DFT results

[HSE06 hybrid DFT] Sr4FePtO8 (space group Cmmm, No. 65): E_form = -2.1 eV/atom
[r2SCAN meta-GGA] RbCuO2 (space group Cmcm, No. 63): E_form = -1.1 eV/atom
[r2SCAN meta-GGA] permingeatite (Cu3SbSe4): E_form = -0.2 eV/atom [measured: formation enthalpy = -178 kJ/mol, or -0.231 eV per atom (at 298 K, by electromotive force measurements)]
[r2SCAN meta-GGA] TiFeCoGe (space group F-43m, No. 216): E_form = -0.4 eV/atom
[r2SCAN meta-GGA] Mg2WO5 (space group C2/c): E_form = -2.7 eV/atom
[r2SCAN meta-GGA] pyrochlore Tb2Zr2O7: E_form = -3.8 eV/atom
[r2SCAN meta-GGA] TiNiSb (space group F-43m, No. 216): E_form = -0.6 eV/atom
[r2SCAN meta-GGA] BaZnGe (space group P63/mmc, No. 194), spin-paired calculation: E_form = -0.6 eV/atom
[r2SCAN meta-GGA] La6OsO12 (space group R-3, No. 148): E_form = -3.2 eV/atom
[r2SCAN meta-GGA] LiC3O3N3H3Cl (space group R3m, No. 160): E_form = -0.9 eV/atom
[r2SCAN meta-GGA] half-Heusler MgNiBi: E_form = -0.2 eV/atom
[optB86b-vdW] BaAs3 (space group C2/m, No. 12): E_form = -0.7 eV/atom
[r2SCAN meta-GGA] tetragonal tungsten bronze Ba3Nb5O15: E_form = -3.1 eV/atom
[r2SCAN+rVV10] Nb3Se2 (space group I4/mmm): E_form = -0.7 eV/atom
[r2SCAN meta-GGA] MnPd3O8 (space group R-3m): E_form = -0.8 eV/atom
[r2SCAN meta-GGA] Pt3In4 (space group R-3m, No. 166): E_form = -0.6 eV/atom